DFT results

α-tellurium dioxide (P4$_{1}$2$_{1}$2), biaxially strained by +3% in the (001) plane by PBEsol -> onset of strong absorption (10 per μm) 3.031 eV, reflectance at 589 nm 22.04 %, refractive index at 589 nm 2.770, extinction coefficient at 589 nm 0.000; vs lab value: unstrained TeO2 (P41212): refractive index 2.26 (at 633 nm)
CaTiPb$_{2}$O$_{6}$ (F-43m) by OFR2 -> onset of strong absorption (10 per μm) 3.216 eV, reflectance at 589 nm 22.32 %, refractive index at 589 nm 2.791, extinction coefficient at 589 nm 0.000, refractive index at 193 nm 2.000, extinction coefficient at 193 nm 1.579
ScHSSe (Cmc2$_{1}$), biaxially strained by +1% in the (010) plane by HSE06+D3(BJ) -> onset of strong absorption (10 per μm) 3.147 eV, reflectance at 589 nm 18.26 %, refractive index at 589 nm 2.492, extinction coefficient at 589 nm 0.000, refractive index at 193 nm 1.739, extinction coefficient at 193 nm 1.416
In$_{3}$GaP$_{3}$As (Cm) by PBEsol -> onset of strong absorption (10 per μm) 1.804 eV, reflectance at 589 nm 41.27 %, refractive index at 589 nm 4.301, extinction coefficient at 589 nm 1.091, refractive index at 193 nm 1.070, extinction coefficient at 193 nm 2.494
CsIF6 (R-3m) by TASK -> onset of strong absorption (10 per μm) 5.069 eV, reflectance at 589 nm 4.424 %, refractive index at 589 nm 1.533, extinction coefficient at 589 nm 0.000, refractive index at 193 nm 1.088, extinction coefficient at 193 nm 0.000
Ba2CdSe2F2 (P-4m2) by mBJ -> onset of strong absorption (10 per μm) 3.970 eV, reflectance at 589 nm 13.12 %, refractive index at 589 nm 2.136, extinction coefficient at 589 nm 0.000, refractive index at 193 nm 1.839, extinction coefficient at 193 nm 1.485
β-SnS (Cmcm), +1.6% uniaxial strain along [010], other dimensions held by r2SCAN+rVV10 -> onset of strong absorption (10 per μm) 1.520 eV, reflectance at 589 nm 48.35 %, refractive index at 589 nm 5.033, extinction coefficient at 589 nm 1.607, refractive index at 193 nm 1.264, extinction coefficient at 193 nm 2.085; vs lab value: unstrained SnS (orthorhombic): refractive index 3.6 (single crystal, infrared, extrapolated to zero wavelength, excluding lattice and free-carrier parts, infrared reflection)
Ga$_{2}$AlN$_{2}$P (Imm2), (010)-plane biaxial strain: +1%, cell clamped out of plane by r2SCAN -> onset of strong absorption (10 per μm) 3.285 eV, reflectance at 589 nm 23.35 %, refractive index at 589 nm 2.868, extinction coefficient at 589 nm 0.082, refractive index at 193 nm 2.657, extinction coefficient at 193 nm 1.903
Pd$_{2}$GeS$_{6}$ (C2/m) by TM -> onset of strong absorption (10 per μm) 1.293 eV, reflectance at 589 nm 51.51 %, refractive index at 589 nm 4.336, extinction coefficient at 589 nm 2.701, refractive index at 193 nm 2.031, extinction coefficient at 193 nm 1.447
Ti2Si2CrC5 (P3m1) by r2SCAN -> onset of strong absorption (10 per μm) 0.623 eV, reflectance at 589 nm 34.96 %, refractive index at 589 nm 3.526, extinction coefficient at 589 nm 1.096, refractive index at 193 nm 1.810, extinction coefficient at 193 nm 1.829
AsSeCl (P2$_{1}$/m) by HSE06+D3(BJ) -> onset of strong absorption (10 per μm) 2.803 eV, reflectance at 589 nm 29.56 %, refractive index at 589 nm 3.381, extinction coefficient at 589 nm 0.088, refractive index at 193 nm 1.174, extinction coefficient at 193 nm 2.622
CsKSeF$_{6}$ (P312) by HSE06 -> onset of strong absorption (10 per μm) 5.906 eV, reflectance at 589 nm 3.737 %, refractive index at 589 nm 1.479, extinction coefficient at 589 nm 0.000, refractive index at 193 nm 1.601, extinction coefficient at 193 nm 1.607
BeZn$_{3}$TeS$_{3}$ (R3m), Cm-ordered, unlike-pair fraction 50% by HSE06 -> onset of strong absorption (10 per μm) 4.186 eV, reflectance at 589 nm 18.49 %, refractive index at 589 nm 2.509, extinction coefficient at 589 nm 0.000, refractive index at 193 nm 3.409, extinction coefficient at 193 nm 1.901
SrBi$_{2}$PbO$_{6}$ (R3) by DD-r2SCANH -> onset of strong absorption (10 per μm) 3.434 eV, reflectance at 589 nm 16.03 %, refractive index at 589 nm 2.335, extinction coefficient at 589 nm 0.000, refractive index at 193 nm 2.486, extinction coefficient at 193 nm 1.251
B$_{7}$N$_{2}$P$_{5}$ (I-4m2) by r2SCAN -> onset of strong absorption (10 per μm) 3.908 eV, reflectance at 589 nm 25.16 %, refractive index at 589 nm 3.010, refractive index at 193 nm 4.355, extinction coefficient at 193 nm 1.975
Mg2In2O5 (P63/mmc) by PBEsol -> onset of strong absorption (10 per μm) 2.950 eV, reflectance at 589 nm 14.96 %, refractive index at 589 nm 2.245, extinction coefficient at 589 nm 0.171, refractive index at 193 nm 1.975, extinction coefficient at 193 nm 0.820
BaZn2As2 (P-3m1), +1% biaxial strain in the (0001) plane by PBEsol -> onset of strong absorption (10 per μm) 1.326 eV, reflectance at 589 nm 41.39 %, refractive index at 589 nm 3.803, extinction coefficient at 589 nm 1.699, refractive index at 193 nm 0.969, extinction coefficient at 193 nm 2.200
CuBSSe (Cc) by TASK -> onset of strong absorption (10 per μm) 3.248 eV, reflectance at 589 nm 24.20 %, refractive index at 589 nm 2.936, extinction coefficient at 589 nm 0.001, refractive index at 193 nm 2.517, extinction coefficient at 193 nm 1.060
krypton (Fm-3m), at 6 GPa by LDA -> onset of strong absorption (10 per μm) 8.350 eV, reflectance at 589 nm 7.736 %, refractive index at 589 nm 1.771, extinction coefficient at 589 nm 0.000, refractive index at 193 nm 2.003, extinction coefficient at 193 nm 0.000; vs lab value: Kr (solid, Fm-3m) at ambient pressure: refractive index 1.367 (at 589 nm, 67 K)
gold(III) chloride (P2$_{1}$/c), (001)-plane biaxial strain: +2.25%, cell clamped out of plane by rev-vdW-DF2 -> onset of strong absorption (10 per μm) 1.559 eV, reflectance at 589 nm 24.22 %, refractive index at 589 nm 2.085, extinction coefficient at 589 nm 1.220, refractive index at 193 nm 2.013, extinction coefficient at 193 nm 0.211
silver aluminate (P6$_{3}$/mmc), (11-20)-plane biaxial strain: +2.4%, cell clamped out of plane by TPSS -> onset of strong absorption (10 per μm) 2.962 eV, reflectance at 589 nm 21.35 %, refractive index at 589 nm 2.718, extinction coefficient at 589 nm 0.000, refractive index at 193 nm 0.965, extinction coefficient at 193 nm 0.667
SnMgSe$_{2}$ (Pmmn) by HSE06 (remark: doubtful) -> onset of strong absorption (10 per μm) 1.662 eV, extinction coefficient at 589 nm 0.695
CaTi$_{2}$O$_{5}$ (P-1) by r2SCAN0 -> onset of strong absorption (10 per μm) 5.821 eV, reflectance at 589 nm 11.63 %, refractive index at 589 nm 2.035, extinction coefficient at 589 nm 0.000, refractive index at 193 nm 2.898, extinction coefficient at 193 nm 1.086
LaLu$_{2}$TaO$_{7}$ (Cmcm) by r2SCAN0 -> onset of strong absorption (10 per μm) 6.966 eV, reflectance at 589 nm 10.59 %, refractive index at 589 nm 1.965, extinction coefficient at 589 nm 0.000, refractive index at 193 nm 2.406, extinction coefficient at 193 nm 0.003
ScBiO$_{4}$ (Cmmm), biaxially strained by +1% in the (010) plane by GW (G₀W₀@HSE06) -> onset of strong absorption (10 per μm) 3.444 eV, reflectance at 589 nm 14.73 %, refractive index at 589 nm 2.245, extinction coefficient at 589 nm 0.000, refractive index at 193 nm 2.146, extinction coefficient at 193 nm 0.475
Tl$_{2}$Al$_{2}$Se$_{3}$S (Pm) by TPSSh -> onset of strong absorption (10 per μm) 3.487 eV, reflectance at 589 nm 20.63 %, refractive index at 589 nm 2.664, extinction coefficient at 589 nm 0.000, extinction coefficient at 193 nm 1.942
6H-silicon carbide by HLE17 -> onset of strong absorption (10 per μm) 5.391 eV, reflectance at 589 nm 19.11 %, refractive index at 589 nm 2.553, extinction coefficient at 589 nm 0.000, refractive index at 193 nm 3.939, extinction coefficient at 193 nm 0.889; vs lab value: refractive index 2.72 (6H)
Bi2O2Se (I4/mmm) by r2SCAN -> onset of strong absorption (10 per μm) 2.014 eV, reflectance at 589 nm 37.59 %, refractive index at 589 nm 4.068, extinction coefficient at 589 nm 0.625, refractive index at 193 nm 1.086, extinction coefficient at 193 nm 2.122
γ-Ge3N4 (Fd-3m), -0.8% biaxial strain in the (110) plane by PBEsol -> onset of strong absorption (10 per μm) 3.859 eV, reflectance at 589 nm 21.91 %, refractive index at 589 nm 2.760, extinction coefficient at 589 nm 0.003, refractive index at 193 nm 3.299, extinction coefficient at 193 nm 1.358; vs lab value: unstrained Ge3N4 (Fd-3m): refractive index 2.4 (Brillouin scattering combined with laser ultrasonics)
uranium trioxide (P6/mmm) by HSE06 -> onset of strong absorption (10 per μm) 3.010 eV, reflectance at 589 nm 25.05 %, refractive index at 589 nm 3.004, extinction coefficient at 589 nm 0.004, refractive index at 193 nm 2.071, extinction coefficient at 193 nm 1.051
AuCuBi$_{2}$O$_{2}$S$_{2}$ (P-4m2) by v2-sregTM -> onset of strong absorption (10 per μm) 1.520 eV, reflectance at 589 nm 35.74 %, refractive index at 589 nm 3.616, extinction coefficient at 589 nm 1.096, refractive index at 193 nm 2.073, extinction coefficient at 193 nm 2.414
SbAlO$_{3}$ (R3m) by Hartree-Fock -> onset of strong absorption (10 per μm) 11.24 eV, reflectance at 589 nm 7.080 %, refractive index at 589 nm 1.725, extinction coefficient at 589 nm 0.000, refractive index at 193 nm 1.823, extinction coefficient at 193 nm 0.000